{"compound": "trigonal Ti5Fe7", "space_group": "P-3m1", "method": "r2SCAN", "average Bader volume per Ti atom [Å3]": 11.3, "average Bader volume per Fe atom [Å3]": 15.3}
{"compound": "rhombohedral Pt2Cu3", "space_group": "R-3m", "method": "r2SCAN", "K_0 [GPa]": 207}
{"compound": "rhombohedral CuCrO2", "space_group": "R-3m", "method": "r2SCAN+U", "stiffness coefficient c11 [GPa]": 243, "stiffness coefficient c12 [GPa]": 81.9, "stiffness coefficient c13 [GPa]": 134, "stiffness coefficient c33 [GPa]": 495, "stiffness coefficient c44 [GPa]": 31.9, "stiffness coefficient c14 [GPa]": -3.8, "expt.": "C11 = 242 GPa (experimental value quoted from Aktas et al.), C33 = 470 GPa (experimental value quoted from Aktas et al.)"}
{"compound": "triclinic NaTc12Br25", "space_group": "P-1", "method": "r2SCAN+rVV10 shifted to the HSE06 gap", "refractive index at 589 nm at 48° to the c axis": 2.89, "n (λ = 589 nm, E at 53° to b)": 3.02, "index of refraction at 589 nm along a principal axis tilted 32° from a": 3.19}
{"compound": "Y6Ni2Sb", "space_group": "Immm", "method": "r2SCAN", "PDOS(E_F) of yttrium 4d orbitals per eV per atom of Y": 0.88, "PDOS(E_F) of nickel 3d orbitals per eV per atom of Ni": 0.38, "PDOS(E_F) of antimony 5s orbitals per eV per atom of Sb": 0.039, "PDOS(E_F) of antimony 5p orbitals per eV per atom of Sb": 0.18}
{"compound": "monoclinic Co2Ni2Ir5", "space_group": "C2/m", "method": "r2SCAN", "remark": "metallic, and in good metals electrons carry most of the heat", "bulk modulus divided by modulus of rigidity": 2.03, "P-wave velocity V_P [km s⁻¹]": 5.24, "transverse acoustic velocity [km s⁻¹]": 2.86, "average elastic wave velocity v_m [km s⁻¹]": 3.18, "T_Debye [K]": 404, "minimum lattice thermal conductivity [W/(m K)]": 1.1}
{"compound": "orthorhombic Mg5NiAu6", "space_group": "Immm", "method": "r2SCAN", "density of states at the Fermi level with spin-orbit coupling [per eV per atom]": 0.35}
{"compound": "triclinic Mg2Pd8Pt3", "space_group": "P-1", "method": "r2SCAN", "heat of formation [eV atom⁻¹]": -0.33}